Simulation summary

DFT-PBEsol predicts that a (100)-oriented CoNd2BaO5 surface in Immm (3.7 Å film) has a calculated energy band gap of 0.0 eV.
DFT-r2SCAN predicts that a (110)-oriented Al3Co2Ru surface in P4/mmm (8.2 Å film) has a calculated energy band gap of 0.0 eV.
DFT (LDA) predicts that PtSnS2Se2 in Cm has a calculated energy band gap of 0.4 eV.
AM05 gives a (101)-oriented Pt5MoV4 surface in P4/mmm (10.6 Å film) a calculated energy band gap of 0.0 eV.
DFT-HSE06 gives WTe2 in P-6m2 a calculated energy band gap of 1.3 eV. Measurements on WTe2 (Pmn21) find a band gap of 0.07 eV (nanostructure, 1 layer, micro-focus laser ARPES at 30-40 K).
HSE06@PBE predicts that a (11-20)-oriented lithium sulfide surface in P63/mmc (7.8 Å film) has a calculated energy band gap of 4.3 eV.
HISS predicts that a (100)-oriented NiCs2Br5 surface in I4mm (7.5 Å film) has a calculated energy band gap of 1.3 eV.
HISS gives Hf2Ru6C in Fm-3m a calculated energy band gap of 0.0 eV.
HSEsol predicts that a (001)-oriented PdSc surface in Cmcm (8.9 Å film) has a calculated energy band gap of 0.0 eV. As measured, bulk PdSc (CsCl type, Pm-3m) has a band gap of 0 eV (a metal, no gap).
TPSSh gives SnHgAg2S2Se2 in P1 a calculated energy band gap of 0.5 eV.
HSE12s predicts that Al2CoMn2B2 in Cmmm has a calculated energy band gap of 0.0 eV.
DFT-PBEsol gives a (100)-oriented Mo2TaB2 surface in P4/mbm (9.1 Å film) a calculated energy band gap of 0.0 eV.
rev-vdW-DF2 gives a (110)-oriented Ga2AuRhSr surface in P4/nmm (8.7 Å film) a calculated energy band gap of 0.0 eV.
HISS gives a (0001)-oriented RhBa3C3N3 surface in P63/m (5.7 Å film) a calculated energy band gap of 0.5 eV.
HSE12 gives hafnium diselenide in R-3m a calculated energy band gap of 1.3 eV. As measured, HfSe2 (1T octahedral layered, P-3m1) has a band gap of 1.13 eV.
DFT-HSE06 gives a (001)-oriented NbSi surface in P213 (7.5 Å film) a calculated energy band gap of 0.0 eV.
HLE16 gives BaSrMgAs2 in Cmc21 a calculated energy band gap of 1.7 eV.
DFT-HSE06 gives a (10-10)-oriented CdCuGd surface in P-62m (19.2 Å film) a calculated energy band gap of 0.0 eV.
GW (G₀W₀@r2SCAN) gives CsRbBi2O5 in P1 a calculated energy band gap of 2.8 eV.
DFT-HSE06 predicts that a thin (100)-oriented layer of Sc5GeS5 (about 11 Å thick (on the ordered crystal's own axes), with In for the outermost Sc) has a calculated energy band gap of 0.0 eV.
DFT-r2SCAN gives Ga6InP4Sb3 in Cm a calculated energy band gap of 0.4 eV.
HSE03 predicts that CaSn2P2 in R-3m has a calculated energy band gap of 0.0 eV.
DFT-HSE06 gives a (100)-oriented PbBrI surface in Pnma (8.7 Å film) a calculated energy band gap of 3.4 eV.
sX-LDA gives the (100) surface of Sr2HgAsSb in Cmc21 (9.2 Å film) a calculated energy band gap of 1.3 eV.
MS-PBEl predicts that orthorhombic NbCaO3 has a calculated energy band gap of 0.0 eV.
PBEsol+DMFT gives Co4CN in Fdd2 a calculated energy band gap of 0.0 eV.
HSE06+D3(BJ) predicts that ordered Bi2Se1.25S0.25Te1.5 in Pm has a calculated energy band gap of 0.5 eV.
r2SCAN50 predicts that ordered In0.375Ga0.125Al0.5Sb0.375As0.625 in Pm has a calculated energy band gap of 3.1 eV.
DFT-HSE06 gives Co2Fe5Mn in Cmm2 a calculated energy band gap of 0.0 eV.
DFT-PBEsol predicts that a (100) film of BaRhPdSb2 (about 9 Å thick (on the ordered crystal's own axes)) has a calculated energy band gap of 0.0 eV.
r2SCAN+rVV10+SOC predicts that a (110)-oriented ZrHf4C2N3 surface in C2/m (9.1 Å film) has a calculated energy band gap of 0.0 eV.
HSEsol predicts that the (10-10) surface of MgNi2In in P63/mmc (11.1 Å film) has a calculated energy band gap of 0.0 eV.